Rb₃CuO₂ (space group P4₂/mnm), start: r²SCAN; G0W0@r2SCAN; minimum direct gap from r²SCAN-based G₀W₀: 3.32 eV; r2SCAN-based G0W0 direct–fundamental gap difference: 0.00 eV
Dy₂CdS₄ (space group Fd3̄m); G0W0@r2SCAN (remark: 4f levels left out); minimum direct gap from r²SCAN-based G₀W₀: 2.58 eV; r2SCAN-based G0W0 direct–fundamental gap difference: 0.00 eV [expt.: band gap = 2.5 eV (spinel, another study gives 1.20 eV)]
Na₅ReO₆ (space group C2/m); G0W0@r2SCAN; minimum direct gap from r²SCAN-based G₀W₀: 4.56 eV; r2SCAN-based G0W0 direct–fundamental gap difference: 0.00 eV
V2WO8 (space group C2), start: r²SCAN; G0W0@r2SCAN; minimum direct gap from r²SCAN-based G₀W₀: 2.55 eV; r2SCAN-based G0W0 direct–fundamental gap difference: 0.60 eV
hafnium germanate (HfGeO₄) (space group I4₁/a); G0W0@r2SCAN; minimum direct gap from r²SCAN-based G₀W₀: 6.97 eV; r2SCAN-based G0W0 direct–fundamental gap difference: 0.11 eV
NaBaH₃ (space group Pm3̄m); G0W0@r2SCAN; minimum direct gap from r²SCAN-based G₀W₀: 4.76 eV; r2SCAN-based G0W0 direct–fundamental gap difference: 0.57 eV
BeB₂O₃F₂ (space group R3), start: r²SCAN; G0W0@r2SCAN; minimum direct gap from r²SCAN-based G₀W₀: 11.86 eV; r2SCAN-based G0W0 direct–fundamental gap difference: 0.07 eV
CdAl₂SeS₃ (space group Pc), start: r²SCAN; G0W0@r2SCAN; minimum direct gap from r²SCAN-based G₀W₀: 4.44 eV; r2SCAN-based G0W0 direct–fundamental gap difference: 0.07 eV
SiO2 (space group P-421m), start: r²SCAN; G0W0@r2SCAN; minimum direct gap from r²SCAN-based G₀W₀: 9.83 eV; r2SCAN-based G0W0 direct–fundamental gap difference: 0.00 eV [expt.: SiO2 (P42/mnm): optical gap = 8.75 eV (single crystal, 290 K, optical absorption threshold)]
CsCl-type calcium oxide; G0W0@r2SCAN; minimum direct gap from r²SCAN-based G₀W₀: 5.81 eV; r2SCAN-based G0W0 direct–fundamental gap difference: 0.35 eV [expt.: CaO (phase not stated): smallest direct gap = 6.93 eV (85 K, from exciton states)]
Fr3AlCl6 (space group P42/m), start: r²SCAN; G0W0@r2SCAN; minimum direct gap from r²SCAN-based G₀W₀: 7.36 eV; r2SCAN-based G0W0 direct–fundamental gap difference: 0.02 eV
CsBaF₃ (space group R3c); G0W0@r2SCAN; minimum direct gap from r²SCAN-based G₀W₀: 9.40 eV; r2SCAN-based G0W0 direct–fundamental gap difference: 0.00 eV
Be₂(BH₄)F₃ (space group P2₁), start: r²SCAN; G0W0@r2SCAN; minimum direct gap from r²SCAN-based G₀W₀: 10.75 eV; r2SCAN-based G0W0 direct–fundamental gap difference: 0.02 eV
Pr₂OSe₂ (space group P2₁/c); G0W0@r2SCAN (remark: 4f levels left out); minimum direct gap from r²SCAN-based G₀W₀: 3.57 eV; r2SCAN-based G0W0 direct–fundamental gap difference: 0.07 eV
IrSbTe (space group P213), start: r²SCAN; G0W0@r2SCAN; minimum direct gap from r²SCAN-based G₀W₀: 1.55 eV; r2SCAN-based G0W0 direct–fundamental gap difference: 0.48 eV
lithium pertechnetate (LiTcO₄) (space group Cmcm); G0W0@r2SCAN; minimum direct gap from r²SCAN-based G₀W₀: 5.85 eV; r2SCAN-based G0W0 direct–fundamental gap difference: 0.00 eV